NaLiCdSnS4 (space group Pc), (010) surface, against: water by HSE06, as a correction to r²SCAN+rVV10 => ionisation energy by HSE06 6.13 eV, electron affinity by HSE06 3.08 eV
MgGa2Te4 (space group Pc) by HSE06 => calculated least direct gap 2.32 eV, calculated band gap with spin-orbit coupling 1.79 eV
Ni5Be4Zn (space group R-3m) by r²SCAN => density 7.02 g/cm³, energy above competing phases 56 meV/atom, cohesive energy 4.36 eV/atom, states at Fermi level 0.45 per eV per atom
stannite Cu2ZnGeS4 by r²SCAN => volume 18.5 Å³/atom
Rb3Ti8O8N4 (space group R32) by r²SCAN => volume 12.4 Å³/atom
La3O4 (space group R-3m) by r²SCAN => shear modulus 49 GPa, Young's modulus 129 GPa
Hf2MoAl3 (space group R-3m) by r²SCAN => density 8.47 g/cm³, energy above competing phases -7 meV/atom, cohesive energy 5.31 eV/atom, states at Fermi level 0.61 per eV per atom
tetragonal rutile VO2, no spin by r²SCAN => volume 9.6 Å³/atom; vs expt.: VO2 (P42/mnm): volume = 9.77 Å³/atom (diffraction)
GdY2Sc2ZrO12 (space group Cm) by r²SCAN (remark: the magnetic order is undecided) => largest atomic moment 6.85 μB, magnetisation 0.37 T, lead of parallel spins over the best other order -1 meV per magnetic atom
Be2GaVN4 (space group I-42m) by r²SCAN => density 4.34 g/cm³, energy above competing phases 45 meV/atom, cohesive energy 5.25 eV/atom
BaCa2Mg6N6 (space group P-31m) by r²SCAN => net moment 0.00 μB/atom
BiAs3O6 (space group P-1) by r²SCAN => density 5.44 g/cm³, energy above competing phases 9 meV/atom, cohesive energy 4.09 eV/atom
La3NiAlS7 (space group P6_3), (10-10) surface by PET-MAD, on structures that it relaxed and DFT didn't (remark: on (10−10), C next to Ni, H to Ni and S) => barrier to splitting gaseous CH4 by a learned potential, which relaxed the structures 1.46 eV, barrier to splitting adsorbed CH4 by a learned potential, which relaxed the structures 1.85 eV, transition-state energy for splitting CH4 by a learned potential, which relaxed the structures 1.46 eV
Zn2Ga2O5 (space group R3m), (11-20) surface by r²SCAN => ionization energy 6.34 eV
LiSrLaTeO6 (space group Pc) by r²SCAN => bulk modulus 88 GPa
SrHf2ZrN4 (space group P2/m) by r²SCAN => density 9.52 g/cm³, energy above competing phases 116 meV/atom, cohesive energy 6.60 eV/atom, states at Fermi level 0.21 per eV per atom
TiTaCN (space group P6_3mc) by r²SCAN => bulk modulus 312 GPa
Cs4MgS3 (space group P-1) by HSE06 => calculated band gap 2.78 eV
MgTiPd2 (space group Fm-3m) by r²SCAN => bulk modulus 139 GPa
TbGeSe3 (space group P2_1/c), (100) surface by r²SCAN+D4 => surface energy 0.39 J/m2
ScTe3 (space group P2_1/m), (001) surface by vdW-DF-cx => surface energy 0.21 J/m2
Gd12V11O36 (space group P-1) by r²SCAN => largest atomic moment 6.85 μB, magnetisation 1.11 T, lead of parallel spins over the best other order -20 meV per magnetic atom
CrB-type YSi (space group Cmcm) by r²SCAN => mean energy of a set of vacancies 2.14 eV
ordered Mg0.75Cd0.25Se (space group Pmn2_1) by HSE06+D3 => volume 25.8 Å³/atom